First-principles data

Compound	Symmetry	Case	Theory	Atomic volume [Å^3/atom]	measured
TaNb4P5	C2/m	-	DFT-PBEsol	15.9	-
YNaOS	P3m1	-	DFT-PBEsol	24.9	-
ZrPtSe4	P2/m	at 1.5 GPa	PET-OMAD-S+D3(BJ) (machine-learned potential)	20.0	-
YInN2	R-3m	-	DFT-PBE	13.8	-
ZnS	P6_3mc	started as P63mc (form 1)	PET-OMAD-S (machine-learned potential)	19.2	volume = 19.78 Å³/atom (16-layer polytype, diffraction)
trirutile-type MgTa2O6	-	-	MACE-MPA-0 (machine-learned potential)	11.8	volume = 11.38 Å³/atom (diffraction)
orthorhombic ZnSiN2	Pna21	at 15 GPa	PET-OMat-S (machine-learned potential)	9.9	-
SnSi4C5	Imm2	at 4 GPa	GFN1-xTB (tight binding)	11.4	-
LiLaCdP2	Pmmm	-	DFT-PBEsol	19.2	-
Na2MoO4	Fd-3m	+0.75% biaxial strain in the (111) plane	DFT-PBE	14.1	unstrained Na2MoO4 (Fd-3m): volume = 13.50 Å³/atom (298 K, diffraction)
Mg3ZnO4	P4/mmm	-	DFT-PBEsol	9.5	-
Na4HgSb2	R-3m	-	WC	33.0	-
VPbS2	P63/mmc	-	DFT-r2SCAN	20.2	-
Al5PAs3Sb	Imm2	-	GFN1-xTB (tight binding)	22.2	-
Nb2C	P-3m1	-	MACE-MPA-0 (machine-learned potential)	14.1	-
LiAlO2	P41212	+1% biaxial strain in the (001) plane	DFT-PBEsol	10.6	unstrained LiAlO2 (P41212): volume = 10.43 Å³/atom (345 K, diffraction)